Calculated properties

PET-MAD-S 1.6 (machine-learned potential) predicts that K6MgTe4 (space group P63mc) has a K0 of 16 GPa.

MACE-MPA-0 (machine-learned potential) gives TiHf3C3N (space group R3m) a K0 of 270 GPa.

DFT-PBEsol gives HfGeO4 (space group C2/m) a K0 of 150 GPa. As measured, HfGeO4 (I41/a) has a bulk modulus of 242 GPa (high-pressure angle-dispersive powder X-ray diffraction).

DFT-PBE predicts that NaLiSiH6 (space group F-43m, cubic) has a K0 of 30 GPa.

DFT (LDA) predicts that CdHgTe2 (space group P3m1, trigonal) has a K0 of 45 GPa.

PET-OMAD-S (machine-learned potential) predicts that HfNb4N5 (space group I4/m) has a K0 of 283 GPa.

PET-OMat-S (machine-learned potential) predicts that Cs2KLiCl4 (space group P4mm, tetragonal) has a K0 of 11 GPa.

DFT (LDA) gives WMoS2Te2 (space group P-6m2) a K0 of 57 GPa.

SevenNet-0 (machine-learned potential) predicts that YBi2 (space group Cmce, orthorhombic) has a K0 of 54 GPa.

DFT-PBE gives MgGeO3 (space group R32) a K0 of 171 GPa. Measurements on MgGeO3 (ilmenite, R-3) find a bulk modulus of 195 GPa (diamond-anvil powder XRD).

PET-OMAD-S (machine-learned potential) predicts that BeCd3S3Se (space group R3m, rhombohedral) has a K0 of 61 GPa.

DFT-PBEsol predicts that Li2PdAl (space group F-43m, cubic) (at the lattice parameters of Li2AgAl) has a K0 of 49 GPa.

SevenNet-0 (machine-learned potential) predicts that Ti2VCN2 (space group P-3m1) has a K0 of 284 GPa.

PET-MAD-S 1.6 (machine-learned potential) predicts that Sr2ZrCAs4 (space group C2/m, monoclinic) has a K0 of 57 GPa.

DFT-PBEsol gives In3PAs2 (space group I-4m2) a K0 of 59 GPa.

MACE-MPA-0 (machine-learned potential) gives KLiNb2O6 (space group R3, rhombohedral) a K0 of 50 GPa.